Task: estimate the r2SCAN+rVV10 result for orthorhombic antimony sulfobromide (SbSBr) (space group Pnma).
Answer: volume 26.8 Å³/atom
As measured, it has a volume of 26.18 Å³/atom (diffraction).

Task: estimate the r2SCAN+rVV10 result for AgGe3SbTe5 (space group R3m).
Answer: calculated band gap 0.27 eV

Task: estimate the r2SCAN+rVV10 result for monoclinic Zn2PoO3Cl2 (space group P21/m).
Answer: volume 17.0 Å³/atom

Task: estimate the GGA-PBEsol result for tetragonal YbRu2Si2 (space group I4/mmm).
Answer: net magnetic moment 0.00 μB/atom

Task: estimate the r²SCAN result for rhombohedral calcium nitride hydride (Ca2NH) (space group R-3m).
Answer: calculated least direct gap 2.34 eV

Task: estimate the r2SCAN+rVV10 result for hexagonal NaLiSn (space group P63/mmc).
Answer: width of the clear window above the lowest plasmon 0.00 eV, width of the hyperbolic range of photon energy 1.00 eV, chroma C* 7, lightness L* 74, redness a* -6 and yellowness b* -3

Task: estimate the r²SCAN result for tetragonal Nb2Sn (space group I4/mmm).
Answer: width of the hyperbolic range of photon energy 0.00 eV, chroma C* 3, lightness L* 78, redness a* 0.00, yellowness b* 3 and least plasma energy over polarisations 3.80 eV

Task: estimate the r2SCAN+D4 result for trigonal HfAs2Se2 (space group P-3m1).
Answer: volume 25.4 Å³/atom

Task: estimate the r²SCAN result for cubic perovskite STO.
Answer: calculated band gap 2.26 eV
In the lab, it shows a band gap of 3.2 eV (powder, photoelectrochemical photocurrent spectrum).

Q: What does r²SCAN give for hexagonal LuIr3B2 (space group P6/mmm)?
A: The share of sunlight that a flat surface absorbs is 44 %, the plasmonic quality −ε1/ε2 at 633 nm is 0.00, the reflectance at 633 nm is 54 %, the transmittance of daylight through a film 10 nm thick is 24 %, the contrast of the reflectance between polarisations at 633 nm is 21 points and the mean ε2 of the transitions between bands from 800 to 2500 nm is 30.6.

Task: estimate the r²SCAN result for cubic Rh4PbBi (space group F-43m).
Answer: formation energy 0.17 eV/atom

Q: What does rev-vdW-DF2 give for Cs4HgTeF4 (space group P-1)?
A: The net magnetic moment is 0.00 μB/atom.

Q: What does r²SCAN give for orthorhombic Li3Au3GeBi2 (space group Imm2)?
A: The width of the clear window above the lowest plasmon is 0.00 eV, the width of the hyperbolic range of photon energy is 0.00 eV, the chroma C* is 39, the lightness L* is 83, the redness a* is -4 and the yellowness b* is 38.

Q: What does r²SCAN give for Zr2Zn3Ga3 (space group Fmmm)?
A: The phonon-limited resistivity at 300 K is 10.6 μΩ cm.

Task: estimate the HSE06 result for rhombohedral AgLuS2 (space group R-3m).
Answer: calculated least direct gap 3.44 eV

Task: estimate the r2SCAN, of the electrons alone, at long wavelengths result for orthorhombic Re2O5(SO4)2 (space group Pbcm).
Answer: birefringence 0.274 and refractive index 1.889